First-principles data

- In4SnTe4 (I-4): r2SCAN+rVV10 magnetization M 0.00 μB/atom
- TaZn2 (Fd-3m), spin-orbit: if heavy: Ziman's formula (on r2SCAN's electron-phonon coupling, with PBEsol's spin-orbit correction) relative increase in electron-phonon resistivity with temperature at room temperature in r²SCAN (spin-orbit correction included, if any) 0.359 % per K
- SrMnO3 (Pm-3m), (211) surface: r2SCAN+U (remark: may be polar) E_surf 2.04 J m-2
- orthorhombic InN (Pbam): HSE06 calculated energy band gap 0.71 eV [experimental value: InN (wurtzite, P63mc): band gap 0.7 eV (298 K, approximate)]
- cubic BePtGe (F-43m): r2SCAN magnetization M 0.00 μB/atom
- rhombohedral ordered In0.5Ga0.5Te (R3m), temperature: 600, bands: hse06, carriers: electrons, doping: 19: phonons at Γ and the response to a field (r2SCAN+rVV10) DC dielectric constant specified in the AMSET settings 10.8, effective polar phonon frequency in energy units 22 meV
- rhombohedral AlSi2C2N (R3m): HSE06 calculated energy band gap 3.32 eV
- triclinic In7CuSe10 (P1): r2SCAN shear modulus G 13 GPa, E 32 GPa
- hexagonal MnNi2S3 (P63/mmc), gap: HSE06: r2SCAN with the gap of HSE06, with independent particles film thickness required to reach an optical density of 3 at 193 nm 79 nm, 193 nm refractive index (RI) of the film 2.20, imaginary part of the film's refractive index at 193 nm 1.33
- orthorhombic KGeNbO5 (Pna21): r2SCAN+rVV10 calculated energy band gap 3.98 eV
- monoclinic Ac2O3 (C2/m), temperature: 300: HSE06 lattice thermal conductivity along the c axis at room temperature (BTE, HSE06) 1.29 W/(m K)
- rhombohedral VTiN2 (R-3m): r2SCAN E_form -1.62 eV per atom
- orthorhombic AlNiBO4 (Pnma): r2SCAN+U calculated energy band gap 4.31 eV
- tetragonal SnCdAg2Se4 (I-4), temperature: 300: Boltzmann equation in PET-MAD, on a structure that the potential relaxed and DFT didn't MLIP-BTE average phonon linewidth normalized by frequency at room temperature 8.75 %
- rhombohedral IrY6O12 (21-31) surface (R-3): r2SCAN E_surf 1.12 J m-2
- orthorhombic Zn2CuNi2La (Cmmm): r2SCAN electrical resistivity of a square nanowire 8 nm wide at room temperature (r2SCAN) 22.1 uOhm cm
- cubic Be2PdRh (Fm-3m): PBEsol E_form -0.67 eV per atom
- CuInS2 (P3m1): r2SCAN volume 19.3 Å³/atom [experimental value: CuInS2 (I-42d): volume 21.20 Å³/atom (diffraction)]
- tetragonal GaTlRb2Te4 (I-42m), temperature: 300: Boltzmann equation in r2SCAN κ_l,avg at room temperature (r²SCAN) 0.79 W/(m K), minimum over directions of the lattice thermal conductivity κ_l at room temperature from r2SCAN Boltzmann transport 0.52 W/(m K), ratio of maximum to minimum directional lattice thermal conductivity at room temperature from the Boltzmann transport equation with the r2SCAN functional 2.50, average relative linewidth ⟨Γ/ω⟩ at room temperature from the r2SCAN phonon Boltzmann equation 3.04 %, fractional contribution of intermode tunnelling to κ_ph at room temperature from the phonon Boltzmann equation in r2SCAN 8.73 %
- orthorhombic Sn2Os (Cmce): r2SCANh volume 20.6 Å³/atom
- orthorhombic Tc2Y (Pnnm): r2SCAN bulk modulus 156 GPa
- trigonal ordered MgHfTe2I0.5Br1.5 (P-3m1): Meep, on r2SCAN+rVV10 wire-grid polarizer extinction ratio at 193 nm 47.9 dB, wire-grid polarizer transmittance at 193 nm 27 %
- monoclinic MgAgNa3TeO6 (C2): HSE06 calculated energy band gap 2.46 eV
- rhombohedral GaSiPN4 (R-3): r2SCAN shear modulus G 110 GPa, E 286 GPa
- orthorhombic MgLi3Ge5 (Amm2): r2SCAN E_p,mid/E_p,max of the three principal plasma energies 0.73, α_sol (flat surface) 19 %, luminous transmittance in daylight (10 nm film) 18 %, localised surface plasmon Q factor (−ε_1/ε_2) for 633 nm light 1.36, R(633 nm) 84 %, reflectance difference between polarizations at 633 nm 18 points
- orthorhombic CaLiN (Pnma): r2SCAN E_form -0.78 eV per atom [experimental value: formation enthalpy -217 kJ/mol (powder, high-temperature oxide melt drop solution calorimetry)]
- trigonal SnPd3Mg6 (11-20) surface (P-3m1): r2SCAN work function 4.04 eV
- scheelite-type ZrSiO4: HSE06 calculated minimum direct band gap 6.08 eV
- rhombohedral CaZrB2O6 (R-3): r2SCAN, quasi-harmonic to first order r²SCAN linear thermal expansion coefficient α_c at room temperature 14.0 ppm/°C
- rock-salt MgS (Fm-3m), temperature: 300: Boltzmann equation in the hybrid HSE06 HSE06 lattice thermal conductivity κ_lat at room temperature, averaged over x, y and z 15.7 W/(m K), κ_L along the lowest-κ direction at room temperature (HSE06, BTE) 15.73 W/(m K), max/min LTC anisotropy at room temperature (DFT-HSE06 + BTE) 1.00, mean relative phonon linewidth at room temperature (BTE, HSE06) 1.48 %, ratio of coherences' conductivity κ_C to total lattice thermal conductivity at room temperature (Boltzmann equation, HSE06) 1.33 %
- rhombohedral BiSn4 (R-3m): r2SCAN bulk modulus 51 GPa
- orthorhombic In3Mg3Pb3Na2KSe12 (110) surface (Imma): r2SCAN E_surf 0.31 J m-2